First-principles data

Q: What does GGA-PBEsol give for Ag2ZnSnS4 (I-42m) (+0.8% biaxial strain in the (100) plane) (remark: doubtful: the gap is so narrow that the bands may be crossed or inverted)?
A: The theoretical minimum direct band gap is 0.127 eV.

Q: What does GLLB-SC give for hafnium(IV) oxide (#12) (-0.8% biaxial strain in the (100) plane) (remark: doubtful)?
A: The harmonic mean of the directional hole effective masses is 4.810 mₑ.

Q: What does PET-OMat-S (machine-learned potential) give for TiNiGeSi (#6)?
A: The average volume per atom is 14.4 Å^3/atom.

Q: What does GGA-PBE give for CdZnO2 (P3m1)?
A: The average volume per atom is 14.5 Å^3/atom.

Q: What does SevenNet-0 (machine-learned potential) give for Li2CS3 (#12)?
A: The ΔE_f is -0.47 eV per atom.

Q: What does Stillinger-Weber (force field) give for a sheet of ordered MoSe0.5S1.5 (-1.6% uniaxial strain along a shortest lattice vector)?
A: The strain energy per atom is 2.281 meV per atom and the uniaxial stress (tension positive) is -1.591 N/m.

Q: What does GGA-PBEsol give for In2GaBi3 (#21) (+1.6% biaxial strain in the (100) plane, other dimensions held)?
A: The density of electronic states g(E) within roughly 0.4 eV on either side of the Fermi level is 0.381 states/eV per atom and the average of the two in-plane principal stresses (tension taken as positive) is 1.413 GPa.

Task: estimate the LDA result for TaSi2 (P6/mmm) (remark: doubtful: it includes the strain energy of another functional's geometry).
Answer: ΔE relative to P6422 505.8 meV per atom

Task: estimate the GGA-PBEsol result for VSi (#225).
Answer: ΔE_f -0.04 eV per atom

Q: What does PBE0@PBE give for a sheet of ZrSn3S8 (+1.5% uniaxial strain in its plane, at right angles to a shortest lattice vector, other dimensions held)?
A: The electron affinity χ is 5.34 eV.

Q: What does GGA-PBE give for Ca3Fe2AlSi3 (#194)?
A: The ΔE_f is -0.20 eV per atom.

Task: estimate the GGA-PBEsol result for HfGeO4 (P-421m).
Answer: theoretical bandgap energy 2.51 eV

Q: What does PET-OMat-S (machine-learned potential) give for CoPtAl2 (P4/mmm)?
A: The polycrystalline shear modulus in the Voigt-Reuss-Hill approximation is 44.48 GPa, the Young's modulus E in the Hill approximation is 123.0 GPa, the elastic stiffness coefficient c11 is 184.2 GPa, the elastic stiffness coefficient c12 is 169.3 GPa, the elastic stiffness coefficient c13 is 163.9 GPa and the elastic stiffness coefficient c33 is 210.9 GPa.

Q: What does PET-OMat-S (machine-learned potential) give for W2SiGe (Pmmm) (remark: without LO-TO splitting)?
A: The ω_max(Γ) is 318 cm⁻¹.

Q: What does vdW-DF-cx give for Li8HfO6 (R-3) (at 2.5 GPa) (remark: doubtful)?
A: The electron band mass is 1.49 mₑ.

Task: estimate the MACE-MPA-0 (machine-learned potential) result for RuIrO4 (#65) (-0.75% biaxial strain in the (100) plane).
Answer: strain energy per atom 2.009 meV per atom and average of the two in-plane principal stresses (tension taken as positive) -3.950 GPa

Task: estimate the LDA result for PtNi3Si4 (#123).
Answer: density of electronic states g(E) within roughly 0.2 eV on either side of the Fermi level 0.320 states/eV per atom

Task: estimate the GFN1-xTB (tight binding) result for ordered Sn0.3Ge0.7 (#160).
Answer: average volume per atom 26.7 Å^3/atom

Task: estimate the HSE06@PBE result for GaAlN2 (P3m1) (P3m1 order with 38% unlike pairs).
Answer: theoretical bandgap energy 4.06 eV

Task: estimate the LDA result for TiSnSe4 (#10) (-2% biaxial strain in the (100) plane).
Answer: average volume per atom 22.5 Å^3/atom

Task: estimate the PET-MAD-S 1.6 (machine-learned potential) result for Lu4Bi3P (#221) (remark: without LO-TO splitting).
Answer: ω_max(Γ) 169 cm⁻¹

Task: estimate the BLYP+D3(BJ) result for ordered Ga0.6Al0.4N (#160) (+0.75% biaxial strain in the (0001) plane).
Answer: theoretical minimum direct band gap 2.521 eV
Experiment gives Ga0.6Al0.4N (alloy, wurtzite, P63mc) a band gap of 4.22 eV (film, 295 K, optical transmission).

Q: What does GGA-PBEsol give for Lu2TiCoO6 (#225) (on the lattice of La2TiCoO6)?
A: The total magnetic moment per atom is 0.10 μB per atom.

Task: estimate the GGA-PBEsol result for Li2CdPb (#225).
Answer: ΔE_f -0.29 eV per atom

Q: What does PET-OMAD-S (machine-learned potential) give for Zr2NTe (Pmm2)?
A: The average volume per atom is 17.9 Å^3/atom.

Task: estimate the GGA-PBEsol result for MnFeNi6 (P4/mmm) (+2.4% biaxial strain in the (110) plane).
Answer: total magnetic moment per atom 1.25 μB per atom

Q: What does GGA-PBEsol give for ordered MgCuS1.5Se0.5 (#156)?
A: The ΔE_f is -0.71 eV per atom.

Q: What does GGA-PBE give for Ag2LiScCl6 (#225) (at 3 GPa)?
A: The electron band mass is 0.35 mₑ.

Task: estimate the GW (G₀W₀@PBE) result for ordered In0.5Al0.5N (#187).
Answer: theoretical minimum direct band gap 1.708 eV
In the lab, In0.5Al0.5N (alloy, wurtzite, P63mc) shows an optical gap of 2.56 eV (film, sputtered on sapphire, degenerate n-type 10^20-10^21 cm-3, Burstein-Moss shifted).

Task: estimate the GGA-PBEsol result for SbB7N8 (Amm2) (remark: doubtful).
Answer: density of electronic states g(E) within roughly 0.4 eV on either side of the Fermi level 0.185 states/eV per atom

Task: estimate the LDA result for FeCoNi (#156) (+2% uniaxial strain along [0001], other dimensions held).
Answer: total magnetic moment per atom 1.47 μB per atom
In the lab, unstrained Fe0.333Co0.333Ni0.333 (alloy, Fm-3m) shows a saturation moment per atom of 1.702 μB (5 K, SQUID magnetometry).

Q: What does LDA give for a sheet of ordered Sn0.5Si0.5SSe (+6% biaxial strain in its plane)?
A: The theoretical minimum direct band gap is 0.533 eV.